DFT results

r2SCAN-L gives Ni2TaAl in Fm-3m a formation energy per atom of -0.45 eV per atom.
revPBE+D3 gives cubic Laves phase GdRh2 a formation energy per atom of -0.73 eV per atom. Experimentally, it has a formation enthalpy of -196.2 kJ/mol, or -0.6778 eV/atom (powder, direct synthesis calorimetry).
r2SCAN+rVV10 gives PrAs in Fm-3m a formation energy per atom of -1.78 eV per atom. In the lab, PrAs (Fm-3m) shows a formation enthalpy of -73.4 kcal/mol (NaCl structure).
vdW-DF2 predicts that B2 ScCu in Pm-3m, cubic has a formation energy per atom of -0.36 eV per atom.
hybrid DFT (HSE06) gives weissbergite (TlSbS2) in P-1 a formation energy per atom of -0.36 eV per atom.
PET-MAD (a learned potential that was trained on r2SCAN), at its own relaxed structure and not DFT's gives MnP-type iridium monosilicide a formation energy per atom of -0.74 eV per atom. Experimentally, it has a formation enthalpy of -134 kJ/mol (298 K).
vdW-DF3-opt2 gives AlCl3 in C2/m a formation energy per atom of -1.75 eV per atom. Experimentally, it has a formation enthalpy of -694 kJ/mol, or -1.8 eV/atom (298 K).
r2SCAN+D3 gives cubic scandium oxide a formation energy per atom of -3.90 eV per atom. When it is measured, the formation enthalpy is -1908.6 kJ/mol (Mn2O3 type, 298 K).
r2SCANh gives MnSn2 (manganese distannide) in I4/mcm, tetragonal a formation energy per atom of 0.06 eV per atom. Measurements on it find a formation enthalpy of -27.4 kJ/mol (tetragonal, 298 K).
r2SCANh gives α-WB in I41/amd a formation energy per atom of -0.39 eV per atom. Measurements on WB (I41/amd) find a formation enthalpy of -71.1 kJ/mol (tetragonal, 298 K).
rVV10 gives TlSe-type thallium monosulfide a formation energy per atom of -0.24 eV per atom. Measurements on TlS (I4/mcm) find a formation enthalpy of -52.72 kJ/mol (298 K).
PET-MAD (a learned potential that was trained on r2SCAN), at its own relaxed structure and not DFT's predicts that Nb5Ga3 in I4/mcm has a formation energy per atom of -0.41 eV per atom. In experiments on it, the formation enthalpy is -212 kJ/mol (powder, high-temperature direct synthesis calorimetry).
B3LYP gives rock-salt lead telluride in Fm-3m, cubic a formation energy per atom of -0.51 eV per atom. Experimentally, it has a formation enthalpy of -70.6 kJ/mol (at 298 K).
DFT-PBE predicts that half-Heusler ZrNiSn in F-43m has a formation energy per atom of -0.70 eV per atom.
optB88-vdW gives KB6 (potassium hexaboride) in Pm-3m, cubic a formation energy per atom of -0.10 eV per atom.
rev-vdW-DF2 gives hexagonal Laves phase LaOs2 a formation energy per atom of -0.07 eV per atom.
B3LYP gives 3R-copper gallium oxide a formation energy per atom of -1.50 eV per atom.
BLYP predicts that ThCr2Si2-type BaPd2As2 has a formation energy per atom of -0.70 eV per atom.
vdW-DF3-opt2 gives AlB2-type uranium diboride a formation energy per atom of -0.61 eV per atom. Experimentally, it has a formation enthalpy of -39.3 kcal/mol (298 K).
PBE0 gives Gd(NO3)(OH)2 in P2_1, monoclinic a formation energy per atom of -1.53 eV per atom.
BLYP predicts that Fe2SiO4 in Pnma has a formation energy per atom of -1.76 eV per atom. Experiment gives Fe2SiO4 (Pnma) a formation enthalpy of -1480 kJ/mol (orthorhombic).
r2SCAN+rVV10 predicts that perovskite rubidium manganese fluoride has a formation energy per atom of -3.04 eV per atom.
revPBE+D3 gives CsSc(SeO3)2 in Pnma, orthorhombic a formation energy per atom of -1.72 eV per atom.
DFT (LDA) predicts that Ni3Sn-type lanthanum trialuminide in P6_3/mmc, hexagonal has a formation energy per atom of -0.44 eV per atom. Experimentally, it has a formation enthalpy of -176 kJ/mol (powder, direct calorimetry).
optB88-vdW predicts that Bi3O4Cl in C2/c, monoclinic has a formation energy per atom of -1.42 eV per atom.
hybrid DFT (HSE06) gives skutterudite cobalt triphosphide a formation energy per atom of -0.49 eV per atom. In experiments on it, the formation enthalpy is -48.9 kcal/mol (298 K).
rev-vdW-DF2 predicts that C15 ZrZn2 in Fd-3m has a formation energy per atom of -0.31 eV per atom. As measured, it has a formation enthalpy of -148 kJ/mol (298 K).
LAK gives α-cadmium arsenide in I4_1/acd, tetragonal a formation energy per atom of -0.23 eV per atom. Experimentally, it has a formation enthalpy of -42 kJ/mol (solution calorimetry in KBr-bromine).
rev-vdW-DF2 gives Zr2Co in I4/mcm, tetragonal a formation energy per atom of -0.29 eV per atom. As measured, it has a formation enthalpy of -79.19 kJ/mol (298 K, direct synthesis calorimetry).
DFT (r2SCAN) gives orthorhombic gadolinium scandate a formation energy per atom of -3.76 eV per atom.
revPBE+D3 gives Sc3CrO6 in R-3 a formation energy per atom of -3.13 eV per atom.
rev-vdW-DF2 gives La2Ti2O7 in P21 a formation energy per atom of -3.54 eV per atom.